{"compound": "Sr2Sb2O2S3", "space_group": "C2/m", "method": "LDA", "hole mass (harmonic mean over directions) [m_e]": 0.588}
{"compound": "TiGeO4", "space_group": "I-4m2", "system": "-3.6% biaxial strain in the (110) plane", "method": "SevenNet-l3i5 (machine-learned potential)", "energy relative to the unstrained cell [meV/atom]": 22.00, "mean in-plane stress, positive in tension [GPa]": -8.791}
{"compound": "CsRbCa2Sb2 (cesium rubidium calcium antimonide)", "space_group": "P4mm", "system": "on the lattice of CsRbCa2Bi2", "method": "HSE06", "calculated smallest direct gap [eV]": 2.115}
{"compound": "half-Heusler TaFeSb", "space_group": "F-43m", "system": "+2.4% biaxial strain in the (111) plane", "method": "r²SCAN", "lowest optical phonon at the zone centre (negative if imaginary) [cm⁻¹]": 169.2, "mean lattice thermal conductivity at 300 K [W/(m K)]": 23.84, "lattice thermal conductivity across the c axis at 300 K [W/(m K)]": 23.52, "lattice thermal conductivity along the c axis at 300 K [W/(m K)]": 24.48, "mean lattice thermal conductivity at 300 K with a single isotope of each element [W/(m K)]": 24.05, "observed": "unstrained TaFeSb (F-43m): thermal conductivity = 8.8 W/(m K) (polycrystal, 295 K, laser flash)"}
{"compound": "KMgCuSe2 (potassium magnesium copper selenide)", "space_group": "P2/c", "method": "PBEsol", "mean electron effective mass [m_e]": 0.34}
{"compound": "Hf3TiC2N2", "space_group": "Cmmm", "method": "r²SCAN", "formation energy [eV/atom]": -1.54}
{"compound": "intermetallic SrScAg2", "space_group": "P4/mmm", "method": "PBEsol", "bulk modulus [GPa]": 53}
{"compound": "rhombohedral Bi2Te3", "space_group": "R-3m", "system": "+1.5% uniaxial strain along [11-20]", "method": "GFN1-xTB (tight binding)", "volume [Å³/atom]": 30.3, "observed": "unstrained Bi2Te3 (R-3m): volume = 33.95 Å³/atom (diffraction)"}
{"compound": "AuCu2VSe4 (gold copper vanadium selenide)", "space_group": "P-42m", "method": "BLYP", "lowest optical phonon at the zone centre (negative if imaginary) [cm⁻¹]": 37.03}
{"compound": "Ta2CO", "space_group": "P4/mmm", "method": "TPSS", "density of states within about 0.4 eV of the Fermi level [states/eV per atom]": 0.472}
{"compound": "Mg3HgS4 (magnesium mercury sulfide)", "space_group": "P-43m", "method": "GW (G0W0 from PBE)", "calculated smallest direct gap [eV]": 3.212}
{"compound": "MgTi2O4 (magnesium titanium oxide)", "space_group": "Fd-3m", "system": "+1% biaxial strain in the (110) plane", "method": "LDA", "volume [Å³/atom]": 10.6}
{"compound": "SrCa", "space_group": "R-3m", "method": "SOGGA11", "density of states within about 0.2 eV of the Fermi level [states/eV per atom]": 1.399, "mean Fermi velocity [10⁵ m/s]": 4.157, "Drude plasma energy (mean over directions) [eV]": 4.117, "Drude plasma energy (in the basal plane) [eV]": 4.118, "Drude plasma energy (along c) [eV]": 4.115, "resistivity times mean free path, ρλ (mean over directions) [10⁻¹⁶ Ω m²]": 14.61}
{"compound": "LiCd2InSe4 (lithium cadmium indium selenide)", "space_group": "I-42m", "method": "N12", "elastic Debye temperature [K]": 194.7}
{"compound": "intermetallic Nb4Au", "space_group": "I4/m", "method": "MACE-MPA-0 (machine-learned potential)", "formation energy [eV/atom]": -0.03}
{"compound": "Al8As3N5", "space_group": "I-4m2", "method": "r²SCAN", "density [g/cm³]": 3.716, "mean distance to the nearest neighbour [Å]": 2.021, "lattice constant a [Å]": 6.792, "lattice constant c [Å]": 9.893, "mean distance from As to its 4 nearest neighbours [Å]": 2.342, "mean distance from N to its 4 nearest neighbours [Å]": 1.982}
{"compound": "L12 Pd3V", "system": "+2.25% uniaxial strain along [111], other dimensions held", "method": "HSE06", "remark": "not the ground state; doubtful; without LO-TO splitting", "highest zone-center phonon frequency [cm-1]": 193}
{"compound": "Ba2SrWO6 (barium strontium tungsten oxide)", "space_group": "Fm-3m", "system": "on the lattice of Ba2CaWO6", "method": "HSEsol", "calculated band gap [eV]": 4.41}
{"compound": "ZrTeH2", "space_group": "R-3m", "method": "r²SCAN+rVV10", "lowest optical phonon at the zone centre (negative if imaginary) [cm⁻¹]": 45.28}
{"compound": "K3Rb3TeS2Se3", "space_group": "R3", "method": "PET-OMat-S (machine-learned potential)", "volume [Å³/atom]": 38.4}
{"compound": "MoS3 (molybdenum sulfide)", "space_group": "P6_3", "method": "PBEsol", "calculated band gap [eV]": 0.19}
{"compound": "intermetallic BaLaIn2", "space_group": "P4/mmm", "method": "HSE06", "remark": "without LO-TO splitting", "highest zone-center phonon frequency [cm-1]": 102}
{"compound": "Sc2InAl2N5 (scandium indium aluminum nitride)", "space_group": "I4mm", "method": "PBEsol", "calculated smallest direct gap [eV]": 0.701}
{"compound": "Zr3SnO8 (zirconium tin oxide)", "space_group": "P-43m", "method": "PET-OMat-S (machine-learned potential)", "lowest optical phonon at the zone centre (negative if imaginary) [cm⁻¹]": 113.3}